## Yb2FeH6 (Fm-3m)
DFT-PBEsol results
ΔH_f: -0.71 eV/atom

## HfTaPt2S8 (P2/m)
rev-vdW-DF2 results
mass per unit volume: 6.954 g/cc
nearest-neighbor distance averaged over all atoms: 2.443 angstrom
unit-cell parameter a: 8.079 angstrom
b-axis lattice constant: 3.560 angstrom
c: 8.359 angstrom
β (conventional cell): 92.18 °

## BaBiF6 (R-3m)
PBEsol+D3 results
density of states within about 0.2 eV of the Fermi energy: 0.452 states/eV per atom

## CsRbNaAs (P63mc)
DFT-PBEsol results
remark: doubtful: the gap is so narrow that the bands may be inverted
conduction-band effective mass: 0.11 m₀

## CrRu8 (I4/mmm)
PET-OMat-S (machine-learned potential) results
remark: without LO-TO splitting
highest phonon wavenumber at q = 0 (without LO–TO splitting): 222 cm^-1

## Pt6Al8Si (R-3)
PET-MAD-S 1.6 (machine-learned potential) results
modulus of rigidity (Hill average): 74.58 GPa
VRH-averaged elastic modulus E: 191.1 GPa
c11: 238.8 GPa
c12: 97.13 GPa
c13: 95.65 GPa
c33: 258.2 GPa

## CeTi2B2 (I4/mmm)
RPA@r2SCAN results
ΔH_f: -0.31 eV/atom

## Cd2InSbO6 (R3)
MACE-MPA-0 (machine-learned potential) results
modulus of rigidity (Hill average): 58.77 GPa
VRH-averaged elastic modulus E: 154.9 GPa
c11: 257.4 GPa
c12: 130.9 GPa
c13: 92.73 GPa
c33: 169.6 GPa

## Rh4Ir (R-3m)
DFT-PBEsol results
mass per unit volume: 14.73 g/cc
nearest-neighbor distance averaged over all atoms: 2.677 angstrom
unit-cell parameter a: 2.680 angstrom
c: 32.83 angstrom
⟨d_NN⟩ (Ir site, 12-fold coordination): 2.681 angstrom

## PbH3Cl (Cmc21)
PET-OMat-S+D3(BJ) (machine-learned potential) results
V/N: 17.6 Å³/atom

## SnTe (Pm-3m), external pressure of 2 GPa
WC results
V/N: 26.8 Å³/atom
lab value: SnTe (Fm-3m) at ambient pressure: volume = 31.45 Å³/atom (diffraction)

## Hg3ZnTe4 (Pc)
Stillinger-Weber (force field) results
shear sound speed (polycrystalline): 1.446 km/s
Debye temperature from elastic wave velocities: 151.9 K

## Pt4Co2PdNi (Amm2)
DFT-PBEsol results
net magnetic moment μ: 0.79 μB/atom

## Ge7Si (Cm), +1.5% uniaxial strain along [100]
DFT (r2SCAN) results
longest Si–neighbour distance in the first coordination sphere: 2.424 angstrom
average Poisson strain: -0.255 %

## Pd5S (C2/m)
hybrid DFT (HSE06) results
V/N: 14.8 Å³/atom

## Fe4Pd3Ni (I4/mmm), biaxial ε_∥ = -0.8%, (001) plane
DFT-PBEsol results
unit-cell parameter a: 3.670 angstrom
c: 14.86 angstrom
mass per unit volume: 9.976 g/cc
nearest-neighbor distance averaged over all atoms: 2.581 angstrom
minimum distance from Pd to its nearest neighbors: 2.577 angstrom
longest Pd–neighbour distance in the first coordination sphere: 2.648 angstrom

## 2H-ZnSe, starting from the wurtzite structure
DFT (r2SCAN) results
E − E(P63mc, form 1): 3.06 meV atom⁻¹

## BaAg2TiSSe3 (Cm)
DFT (r2SCAN) results
orientationally averaged effective hole mass (harmonic average): 0.382 m₀
median optical transition energy: 3.849 eV

## K2PbBr4 (C2/m)
PET-MAD-S 1.6 (machine-learned potential) results
min. optical phonon freq. at Γ (imag. as negative): 43.04 cm^-1

## TaV7 (I4/mmm)
HISS results
calculated bandgap energy: 0.00 eV

## TaAu5 (P4/mmm)
DFT (LDA) results
density of states within about 0.2 eV of the Fermi energy: 0.457 states/eV per atom

## WVSSe2Te (P3m1), keeping the WMoSSe2Te lattice
r2SCAN+rVV10 results
net magnetic moment μ: 0.17 μB/atom

## In5P3As2 (C2)
DFT (r2SCAN) results
ΔH_f: -0.38 eV/atom

## NiCo4Ga3 (P4/mmm)
SOGGA11 results
V/N: 12.3 Å³/atom